Computed values

When a two-dimensional (2D) nanosheet of BiAs5Se2Te7 (constrained to the BiSb5Se2Te7 lattice) is calculated with r²SCAN, the computed direct gap E_g,dir is 0.562 eV.
Measurements on Fe (Im-3m) find a volume of 11.78 Å³/atom (diffraction). We ran rSCAN on bcc Fe (Im-3m) and found that its average volume per atom is 11.7 Å³/atom.
Measurements on unstrained PdMn (CuAuI type, P4/mmm) find an ordered moment of 4.4 μB (for Mn, 298 K, neutron diffraction). We ran SCAN on CsCl-type PdMn (+0.5% (001) biaxial strain) (remark: doubtful: the cells may differ in a second way, such as a distortion that only some of them made, so their differences needn't come from the stated change) and found that its largest local spin magnetic moment μ_spin is 4.103 μB.
When AgLiCO3 (P1) (P1 ordering, 50% unlike pairs) is calculated with PBEsol+D3 (remark: doubtful: it relaxed to a cell whose proportions differ from the given one's by over 8%), the ΔH_f is -1.33 eV/atom.
When CsSnBrI2 perovskite (P4/mmm) is calculated with GGA-PBEsol, the bulk modulus K is 19 GPa.
We ran GGA-PBE on Ga5CoY (P4/mmm) (external pressure of 1.5 GPa) and found that its density of states within about 0.2 eV of the Fermi energy is 0.287 states/eV per atom.
When ZrGe2SiO8 (Cmmm) (+0.8% (001) biaxial strain) is calculated with HSE06@PBE, the computed direct gap E_g,dir is 4.000 eV.
When AuCu6 (R-3m) is calculated with PET-OMat-S (machine-learned potential) (remark: without LO-TO splitting), the maximum zone-center phonon frequency (no LO-TO splitting) is 247 1/cm.
When Co2PtPdO4 (P2/m) is calculated with GGA-PBE, the average volume per atom is 10.5 Å³/atom.
We ran GGA-PBEsol on LuTlSe2 (R-3m) and found that its lowest optical phonon frequency at Γ (imaginary shown as negative) is 43.13 1/cm.
When NbTaAsP (Imm2) is calculated with GGA-PBE, the longest center-to-vertex distance in the Ta coordination polyhedron is 2.629 angstrom.
When In2Sc2YN5 (R3m) is calculated with r²SCAN, the directionally averaged hole effective mass (harmonic mean) is 0.431 m₀.
When PbGeO2 (P4/nmm) (constrained to the SnGeO2 lattice) is calculated with HSE03, the computed energy gap is 1.52 eV.
We ran GGA-PBEsol on a sheet of Sn2Ge2P2IBr (remark: doubtful) and found that its CBM depth below vacuum is 4.34 eV.
In the lab, Ga0.5In0.5Sb (alloy, F-43m) shows a band gap of 0.34 eV. We ran r²SCAN on CuAu-ordered InGaSb2 (P-4m2) (remark: doubtful: so small a gap may close between the k-points) and found that its computed energy gap is 0.08 eV.
We ran PBE+D3(BJ) on B2NP (P-6m2) and found that its elastic stiffness coefficient c44 is 8.86 GPa and its VRH Poisson's ratio is 0.290.